DFT results

## LiRhF6 in R-3
GGA-PBE results
unit cell dimension a: 5.195 Å
c lattice constant: 13.61 Å
experimental value: a = 5.02, c = 13.559 Å (299 K, synchrotron powder XRD)

## SnGeSiN4 in P21/m, neutral Ge(Sn) defect, 28-atom cell
revPBE+D3(BJ) results
computed maximum gap around the Fermi energy: 1.571 eV
computed energy gap between occupied and unoccupied states: 1.571 eV